Computed values

CaCdCu4O6 (#25), biaxially strained by +3% in the (100) plane, cell otherwise fixed
functional: DFT (r2SCAN)
mean distance to the nearest neighbour: 1.947 Å
longest distance from Cu to its first shell of neighbours: 2.027 Å

SiGe3N4O2 (P1)
functional: DFT (r2SCAN)
electron effective mass: 0.37 electron masses

Ca2RuRhGe2 (#115)
functional: DFT-PBEsol
phonon-limited resistivity at 300 K: 43 μΩ cm

Sc2TeS (#160), (11-20)-plane biaxial strain: -1%
functional: DFT (r2SCAN)
lattice constant c: 19.97 Å
density: 4.972 g/cm³
mean distance to the nearest neighbour: 2.652 Å
shortest distance from S to its first shell of neighbours: 2.543 Å
longest distance from S to its first shell of neighbours: 2.621 Å
strain normal to the (11-20) plane: 0.713 %

In4Sn (#12)
functional: HSE12
density of states within about 0.4 eV of the Fermi level: 0.403 states/eV per atom

In3GaP3As (#6), external pressure of 6 GPa
functional: hybrid DFT (HSE06)
calculated smallest direct gap: 1.631 eV

AgH2N (P-421m)
functional: MVS
electron effective mass: 0.21 electron masses

AlLa (#221)
functional: hybrid DFT (HSE06)
volume: 27 Å³ per atom

Pt5Zn (#65)
functional: DFT (LDA)
density of states within about 0.2 eV of the Fermi level: 0.855 states/eV per atom

AgCoSe2 (I-42d)
functional: BEEF-vdW
magnetic moment: 0.0 μB per atom

Cr2FeAl (#47)
functional: BLYP
remark: doubtful: the run may have ended in a false, metastable or unconverged electronic or spin state
density of states within about 0.2 eV of the Fermi level: 1.123 states/eV per atom
mean Fermi velocity: 2.322 10⁵ m/s
largest spin moment on one atom: 0.000 μB

CdMgS2 (R3m)
functional: vdW-DF-C09
volume: 24 Å³ per atom

HgAt2 (P42/nmc)
functional: PET-MAD-S 1.6+D3(BJ) (machine-learned potential)
volume: 43 Å³ per atom

inverse perovskite Sr3SnO, (001)-plane biaxial strain: +2.4%
functional: MACE-MPA-0 (machine-learned potential)
lowest optical phonon at the zone centre (negative if imaginary): 64.99 cm⁻¹

VPt2Se4Te2 (#12)
functional: rVV10
volume: 24 Å³ per atom

CrTe2 (chromium ditelluride) (#63)
functional: hybrid DFT (HSE06)
magnetic moment: 0.0 μB per atom
lab value: CrTe2 (P-3m1): saturation moment per atom 0.7 μB (magnetisation)